HSE06 hybrid DFT predicts that Ag3 S2 Sb1 Te2 [C2, no. 5] has a calculated band-gap energy of 0.70 eV.
PET-OMat-S (machine-learned potential) gives Ta3HfW2 [P4/mmm] a bulk modulus of 182 GPa.
In the lab, SrF2 (Fm-3m) shows a refractive index of 1.438 (at 538 nm). HSE06+BSE gives strontium difluoride [Pnnm, no. 58] an E_B of the lowest-lying direct exciton of 1.684 eV, a lowest optically allowed excitonic transition energy of 7.011 eV and a refractive index at 589 nm including excitonic effects of 1.505.
DFT (PBEsol) gives calcium aluminum silicon nitride [P21, no. 4] a polycrystalline transverse sound velocity of 5.338 km s⁻¹ and a Debye temperature (elastic) of 779.9 K.
HSE06 hybrid DFT predicts that GaAl2P3 [P3m1] (at 4 GPa) has a calculated band-gap energy of 2.18 eV.
SevenNet-0 (machine-learned potential) gives Co1 Pt5 [P-62m, no. 189] an enthalpy of formation of -0.01 eV per atom.
HSE06 hybrid DFT predicts that Pb5Te3SSe [Cm] has a calculated lowest direct bandgap of 1.201 eV.
Measurements on unstrained PbSiO3 (P2/c) find a volume of 14.79 Å³/atom (diffraction). rMS-RPBEl predicts that lead(II) metasilicate [Pm-3m, no. 221] ((001) in-plane biaxial strain of -1.5%) has a volume per atom of 10.3 Å3/atom.
rev-vdW-DF2 predicts that Ba2OsBiO6 [R-3] (-1.5% uniaxial strain along [1-100]) (remark: not the ground state) has a net magnetization of 0.30 μB per atom.
DFT-LDA gives Pb1 Sn1 Te4 Zn2 [C2/m, no. 12] a DOS within ~0.2 eV of E_F of 0.281 states/eV per atom.
DFT (PBEsol) predicts that Al3 As8 Ga1 In4 [P-4m2, no. 115] has an elastic stiffness coefficient c13 of 48.75 GPa, an elastic stiffness coefficient c33 of 90.56 GPa, an elastic stiffness coefficient c44 of 42.22 GPa, a ν_VRH of 0.281, a calculated Vickers hardness (empirical relation) of 4.908 GPa and an aggregate compressional wave velocity V_P of 4.637 km s⁻¹.
DFT (PBEsol) gives Ir4Ga3Zn [P4/mmm] (remark: without LO-TO splitting) a top zone-centre optical mode of 265 cm-1.